DFT results

Calculations on Y2ScAlO6 (P21/c) with r2SCAN yield an electron band mass of 1.50 m₀. With r2SCAN, we obtain for cubic HfMnCo4 intermetallic (F-43m) a CIELAB lightness of 81, a CIELAB a* of 2, a color parameter b* of 4 and a C* value in CIELAB color space of 4. In experiments on AgGaS2 (I-42d), the shear modulus is 19 GPa, the Young's modulus is 52 GPa, the Poisson's ratio is 0.37, the density is 4.72 g/cm³ (chalcopyrite, X-ray) and the bulk modulus is 60 GPa (give or take 8, by high-pressure x-ray diffraction). Calculations on chalcopyrite silver gallium sulfide (I-42d) with r2SCAN yield a shear elastic modulus of 20.2 GPa, an elastic modulus of 55.2 GPa, a Poisson's ratio (μ) of 0.37, a density of 4.66 g/cm3, a bulk modulus (K) of 68.2 GPa and a universal anisotropic index of 0.72. Calculations on K2PaBr6 (P21/c) with r2SCAN+rVV10 yield an electron effective mass along [010] of 17 m₀ and an electron effective mass me* at 17° from the (001) normal of 24 m₀. With r2SCAN+U, we obtain for orthorhombic zinc cobalt oxide (Zn3CoO4) (Pmn2_1) a shortest Zn–O bond length of 1.97 Å and a shortest Co–O bond length of 1.99 Å. With r2SCAN+rVV10, we obtain for monoclinic In2Se3 (indium(III) selenide) (C2/m) a per-atom electron population of the occupied In(5s) states of 1.0, an In 5s-band center vs. VBM (occupied states) of -5.52 eV, a per-atom electron population of the occupied In(5p) states of 1.6, a per-atom electron population of the occupied Se(4p) states of 4.5 and a Se 4p-band center vs. VBM (occupied states) of -2.02 eV. Calculations on tetragonal platinum silver boride (Pt2AgB2) (I4/mmm) with r2SCAN yield a shortest Pt–B bond length of 2.13 Å and a shortest Pt–Ag bond length of 2.84 Å. Calculations on monoclinic lanthanum nickel silicide (La2NiSi2) (C2/m) with r2SCAN yield an ε2 at 3 eV excluding the intraband (Drude) term of 13 and an ε2 at 5 eV excluding the intraband (Drude) term of 9.3. Calculations on CsCdPO4 (P21) with r2SCAN yield an E(VB) − E(VB−1) of 0.12 eV. With r2SCAN, we obtain for orthorhombic Pt2AuZn4 intermetallic (Cmmm) a mean Bader charge on platinum atoms of -0.85 e, a mean Bader charge on gold atoms of -0.63 e and a mean Bader charge on zinc atoms of 0.58 e. Calculations on triclinic scandium niobium oxide (Sc11Nb3O24) (P1) with r2SCAN yield a me* at 7° from b of 7.1 m₀, an electron effective mass at 12° from the c axis of 14 m₀ and an electron effective mass m* parallel to the reciprocal axis a* of 23 m₀. With r2SCAN, we obtain for monoclinic Pd5Au5Al2 intermetallic (C2/m) an unscreened free-electron (Drude) plasma energy of 5.56 eV, a smallest principal value of unscreened ħω_p of 5.07 eV, a LSPR quality factor −ε′/ε″ (λ = 633 nm) of 0.58, a solar absorptance at zero transmittance of 32 %, a visible light transmittance of a 10 nm film of 32 % and a width of the photon-energy range with hyperbolic dispersion of 0.00 eV. With r2SCAN+rVV10, we obtain for trigonal Bi2Sr5Te2S6 (P-3m1) a Te 5p-band center vs. VBM (occupied states) of -1.93 eV, a per-atom electron population of the occupied S(3p) states of 5.3 and a S 3p-band center vs. VBM (occupied states) of -2.18 eV. Calculations on orthorhombic HfAuZn2 intermetallic (Cmcm) with r2SCAN yield a volume-specific absorption cross-section σ_abs/V of a small sphere in H₂O (400–700 nm) of 16 μm²/μm³ and a volume-specific absorption cross-section σ_abs/V of a small sphere in H₂O (700–1350 nm) of 5.4 μm²/μm³. Calculations on tetragonal strontium gold arsenide (Sr8AuAs5) (I-4) with r2SCAN+rVV10 yield a shortest Sr–As bond length of 3.07 Å and a shortest Sr–Au bond length of 3.25 Å. With r2SCAN+rVV10, we obtain for K2NaCaCl5 (Cmc21) a formation energy from the elements of -2.41 eV per atom. Calculations on tetragonal Ba4KSb3O (I4/mcm) with r2SCAN+rVV10 yield a me* in the ab plane of 0.59 m₀ and an electron effective mass along [001] of 6.5 m₀. With r2SCAN, we obtain for Fe3Pt4Cu2 (C2/m) a DOS(EF) of 0.39 per eV per atom. Calculations on monoclinic magnesium copper gold arsenide (Mg2CuAuAs2) (Pm) with r2SCAN yield a C44 of 25.2 GPa, a C55 of 24.8 GPa, a C66 of 33.5 GPa, a C15 of -13.0 GPa, a C25 of 13.4 GPa and a C35 of 1.1 GPa. With HSE06, we obtain for triclinic C7H5LaO7S (P-1) a theoretical min. direct gap of 4.25 eV and a theoretical Eg (with SOC) of 4.26 eV. Calculations on monoclinic CaLaPd intermetallic (P2_1/c) with r2SCAN yield a volume-specific absorption cross-section σ_abs/V of a small sphere in H₂O (400–700 nm) of 29 μm²/μm³ and a volume-specific absorption cross-section σ_abs/V of a small sphere in H₂O (700–1350 nm) of 6.8 μm²/μm³. Calculations on monoclinic SrCu2Sn2 intermetallic (C2/m) with r2SCAN yield an unscreened free-electron (Drude) plasma energy of 4.94 eV, a smallest principal value of unscreened ħω_p of 4.15 eV, an energy of the lowest-lying plasmon of 12.57 eV, a solar absorptance at zero transmittance of 46 %, a visible light transmittance of a 10 nm film of 28 % and a width of the photon-energy range with hyperbolic dispersion of 0.00 eV. Calculations on tetragonal Sc3Mg2Cu intermetallic (P4/mmm) with r2SCAN yield a DOS(EF) of 0.64 per eV per atom. With r2SCAN, we obtain for monoclinic strontium silver arsenide (SrAgAs) (P2_1/m) a DOS(EF) of 0.001 per eV per atom. With r2SCAN, we obtain for cubic LiSc2Ir intermetallic (Fm-3m) an average volume of lithium atoms by Bader partitioning of 3.5 Å3, an average volume of scandium atoms by Bader partitioning of 12.3 Å3 and an average volume of iridium atoms by Bader partitioning of 41.2 Å3. With r2SCAN, we obtain for tetragonal Ti2Nb2Rh intermetallic (I4/mmm) an ε2 at 0.5 eV excluding the intraband (Drude) term of 82, an ε2 at 0.75 eV excluding the intraband (Drude) term of 74, an ε2 at 1 eV excluding the intraband (Drude) term of 60, an ε2 at 1.25 eV excluding the intraband (Drude) term of 56, an ε2 at 1.5 eV excluding the intraband (Drude) term of 41 and an ε2 at 2 eV excluding the intraband (Drude) term of 25. Calculations on Ti5Si2As2 (Cmce) with r2SCAN yield a real dielectric function ε1(633 nm) of 2.0 and an imaginary part of the dielectric function at 633 nm of 15. Calculations on Ca2LaAg2 (P4/mbm) with r2SCAN yield a ρλ product along the least favorable axis of 37.9 ×10⁻¹⁶ Ω m². Calculations on rhombohedral La8As3TeSe4 (R-3m) with r2SCAN+rVV10 yield a position of the reflectivity dip of 730 nm and a dip reflectance of 7 %. With r2SCAN, we obtain for CaCu4S3 (Cmcm) an average volume of calcium atoms by Bader partitioning of 13.9 Å3, an average volume of copper atoms by Bader partitioning of 12.0 Å3 and an average volume of sulfur atoms by Bader partitioning of 22.9 Å3. Calculations on orthorhombic calcium iridium platinum boride (Ca2Ir4PtB4) (Fmmm) with r2SCAN yield a CIELAB lightness of 77, a CIELAB a* of 1, a color parameter b* of 7 and a C* value in CIELAB color space of 7. With r2SCAN, we obtain for monoclinic scandium zinc silicide (ScZn2Si2) (C2/m) an average volume of scandium atoms by Bader partitioning of 11.9 Å3, an average volume of zinc atoms by Bader partitioning of 14.9 Å3 and an average volume of silicon atoms by Bader partitioning of 21.2 Å3.